1. PbSnZr2O6 in P4/mmm: HSE06@PBE theoretical E_g (direct) 3.099 eV
2. Hf3Cu4Ge2 in P-62m, +2.4% uniaxial strain along [11-20]: r2SCAN meta-GGA lattice constant a 6.354 Å, lattice parameter c 3.934 Å, density ρ 11.14 g/cm3, average nearest-neighbor distance 2.517 Å, distance from hafnium to the closest atom in its first coordination shell 2.609 Å, first-shell Hf bond distance (max.) 3.393 Å
3. delta-titanium(III) nitride, +2.25% biaxial strain in the (001) plane: DFT (PBE) (remark: without LO-TO splitting) maximum zone-center phonon frequency (no LO-TO splitting) 526 1/cm
4. rock-salt caesium chloride, at 1 GPa: r2SCAN meta-GGA (remark: without LO-TO splitting) maximum zone-center phonon frequency (no LO-TO splitting) 117 1/cm [experiment: CsCl (Pm-3m): highest zone-centre phonon 101 cm⁻¹ (film, far-infrared transmission)]